Computed values

At the HSE06 level, Ge3Sc2SeTe5 in R3m (remark: doubtful: it includes the strain energy of another functional's geometry) shows a formation energy of -0.66 eV per atom. At the HSE06 level, ordered AlP0.6As0.2Sb0.2 in R3m shows a calculated E_g^dir of 1.430 eV. According to PBE0-1/3+SOC, CsAuF6 in R-3m (+1% biaxial strain in the (0001) plane) has a calculated E_g^dir of 6.492 eV, an elastic strain energy of 0.301 meV per atom and a mean in-plane stress σ_∥ (positive = tensile) of 0.236 GPa. According to HLE16, ordered K2Se0.5Te0.5 in R-3m has a calculated E_g^dir of 3.485 eV. According to PBEsol+DMFT, NbP2 in C2/m (-0.5% biaxial strain in the (001) plane) has a calculated band gap of 0.00 eV. In the lab, ZnSnP2 (I-42d) shows a band gap of 1.45 eV (chalcopyrite). According to PBE0, chalcopyrite ZnSnP2 has a calculated band gap of 2.29 eV. In experiments on SrIn2O4 (Pnma), the volume is 13.10 Å³/atom (diffraction). According to MACE-MPA-0 (machine-learned potential), CaFe2O4-type SrIn2O4 has a cell volume per atom of 13.8 Å3/atom. According to GGA-PBEsol, YGe2NbO8 in I-4m2 (remark: without LO-TO splitting) has a highest optical phonon frequency at Γ of 880 1/cm. At the PET-OMat-S (machine-learned potential) level, VWCN in P3m1 (-0.8% uniaxial strain along [11-20]) shows an elastic strain energy of 1.135 meV per atom and a uniaxial stress (tension positive) of -4.692 GPa. According to HSE06, Co2ZrGe2 in I4/mmm (-1.6% biaxial strain in the (110) plane) has a calculated band gap of 0.00 eV. According to GGA-PBEsol, ZnAlSbTe in R3m has an electron effective mass of 0.11 m_e. At the mTASK level, Al2SnSe in I-42d shows a calculated E_g^dir of 2.320 eV. At the SCAN+rVV10 level, ordered Hf0.5Ti0.5SSe in P1 shows a cell volume per atom of 22.3 Å3/atom. At the HSE06 level, ordered La2Si0.5Ge0.5S in I-4m2 shows a calculated band gap of 0.00 eV. At the PET-OMat-S (machine-learned potential) level, AuLi2Zn in F-43m (remark: without LO-TO splitting) shows a highest optical phonon frequency at Γ of 378 1/cm. According to r2SCAN+SOC, SrMgAuSiGe in C2221 has a calculated band gap of 0.00 eV. At the HSEsol level, cubic Sr2Si in Fm-3m (-0.8% biaxial strain in the (001) plane) shows a calculated band gap of 0.67 eV. At the r²SCAN level, NaInSnF6 in P312 (-0.5% biaxial strain in the (0001) plane) shows a lowest optical phonon frequency at Γ (imaginary shown as negative) of 47.92 1/cm. At the HSE06 level, Ca2MgSe3 in Immm shows a formation energy of -1.91 eV per atom. According to HSE06, Nb3CrC4 in Pm-3m (-2% biaxial strain in the (001) plane) has a cell volume per atom of 10.4 Å3/atom. According to GGA-PBEsol, TaSi2C3 in P3m1 has a lowest optical phonon frequency at Γ (imaginary shown as negative) of 83.66 1/cm. At the GGA-PBEsol level, CaPbCdO2I2 in Cm shows a bulk modulus B_0 of 33 GPa. At the r2SCAN+D3(BJ) level, NbMoSe3Te in P3m1 shows a lowest optical phonon frequency at Γ (imaginary shown as negative) of 23.47 1/cm. At the GGA-PBEsol level, CoNiB2 in Amm2 shows a bulk modulus B_0 of 304 GPa. As measured, Co2Si (Co2Si type, orthorhombic, Pnma) has a formation enthalpy of -27.6 kcal/mol. According to MACE-MPA-0 (machine-learned potential), Co2Si in Fm-3m has a formation energy of -0.22 eV per atom. According to HSE06+D3, Li2HfCl6 in R-3 (-2% uniaxial strain along [11-20]) has a unit-cell edge length a of 6.309 Å, a unit cell dimension c of 18.00 Å, a crystallographic density D_x of 3.295 g/cc, an average nearest-neighbor distance ⟨d_NN⟩ of 2.456 Å, a minimum first-shell coordination distance d_min of Cl of 2.435 Å and a d_max from Cl to its first coordination shell of 2.563 Å. According to LDA, Co3Pt6NiPd2 in P-1 has a density of states within about 0.4 eV of the Fermi energy of 1.331 states/eV per atom, a spin polarization around the Fermi energy of -51.54 % and a maximum local spin moment of 1.915 μB. According to MACE-MPA-0 (machine-learned potential), BaPdGe3 in I4mm has a lowest optical phonon frequency at Γ (imaginary shown as negative) of 84.19 1/cm. At the optB86b-vdW level, AlB2-type TiB2 in P6/mmm (-2.25% uniaxial strain along [11-20]) shows a density of states within about 0.2 eV of the Fermi energy of 0.135 states/eV per atom, an elastic strain energy of 8.879 meV per atom and a uniaxial stress (tension positive) of -14.83 GPa. According to PET-MAD-S 1.6 (machine-learned potential), FrScSe2 in P63/mmc has an arithmetic mean of the Voigt and Reuss shear moduli of 22.59 GPa, a Young's modulus (Voigt–Reuss–Hill average) of 56.95 GPa, a C11 of 71.47 GPa, a C12 of 22.89 GPa, a C13 of 20.53 GPa and a C33 of 86.39 GPa. According to optB88-vdW, Cu2IrHg in P4/mmm (on the lattice of Cu2IrZn) has a density of states within about 0.2 eV of the Fermi energy of 0.480 states/eV per atom and an average band velocity magnitude at E_F of 5.203 10⁵ m/s. At the HISS level, B19 TiPd in Pmma shows a density of states within about 0.2 eV of the Fermi energy of 0.757 states/eV per atom and an average band velocity magnitude at E_F of 4.449 10⁵ m/s.